Computed values

Task: estimate the GGA-PBEsol result for the (10-10) surface of wurtzite GaAs (space group P63mc) (3.5 Å film).
Answer: EA 3.59 eV
When GaAs (F-43m) is measured, the electron affinity is 4.07 eV (300 K).

Task: estimate the PET-MAD-S 1.6 (machine-learned potential) result for the CdPbS2 (100) surface (space group Pmn21, no. 31) (5.8 Å film).
Answer: surface formation energy 0.67 J m-2

Q: What does revPBE+D3(BJ) give for the AlAs2AuLi2 (11-20) surface (space group R3m, no. 160) (8.5 Å film)?
A: The EA is 3.34 eV.

Task: estimate the LDA result for the AlCu2Ti3 (010) surface (space group Pmmn, no. 59) (12.5 Å film).
Answer: vacuum work function 3.99 eV

Task: estimate the GGA-PBE result for Cd substituting for Al (next to 6 Al and 6 Nb) in NbMoAlC (space group P-6m2) (25% Cd).
Answer: N(E) within ~0.4 eV of EF 0.542 states/eV per atom

Task: estimate the GGA-PBE result for neutral Vac(Si) (site 4 of 7) in GeSi7Ta2W2 (space group Cm, no. 8) (36-atom cell).
Answer: N(E) within ~0.4 eV of EF 0.276 states/eV per atom

Task: estimate the GGA-PBE result for GeSi4C5 (space group R3m).
Answer: lattice constant a 3.126 angstrom and c 38.41 angstrom

Q: What does PBE+D4 give for the Ag2Li3 (110) surface (space group P4/mmm, no. 123) (4.5 Å film) (remark: doubtful)?
A: The N(E) within ~0.2 eV of EF is 0.293 states/eV per atom.

Task: estimate the PET-MAD-S 1.6 (machine-learned potential) result for Al(Ge) in A15 GeNb3 (1 in 8).
Answer: substitutional energy 0.34 eV

Task: estimate the GGA-PBE result for the BrMg2P (11-20) surface (space group R3m, no. 160) (12.7 Å film).
Answer: ionization energy 5.10 eV

Task: estimate the LDA result for NbSe2 (space group P63/mmc, no. 194).
Answer: N(E) within ~0.2 eV of EF 0.832 states/eV per atom

Q: What does optB88-vdW give for an ultrathin sheet of BiI3-type Br3V (2 layers)?
A: The magnetic moment is 0.50 Bohr magnetons per atom.

Task: estimate the GGA-PBEsol result for neutral Vac(Mo) in KMo3Se3 (space group P63/m, no. 176) (28-atom cell, from the pure elements) (remark: doubtful).
Answer: defect formation enthalpy ΔHf 2.29 eV

Q: What does PBE+D3(BJ) give for AlN (remark: doubtful: it includes the strain energy of another functional's geometry)?
A: The formation enthalpy is -1.50 eV per atom.
Measurements on it find a formation enthalpy of -318 kJ/mol (298 K, Kubaschewski thermochemical tables).

Q: What does PET-OMat-S (machine-learned potential) give for the C3Mo2W (11-20) surface (space group P-6m2, no. 187) (8.6 Å film)?
A: The surface formation energy is 3.54 J m-2.

Task: estimate the r²SCAN result for a neutral O interstitial in MgCdZn2O4 (space group Pm) (32-atom cell).
Answer: largest displacement of a host atom 0.833 angstrom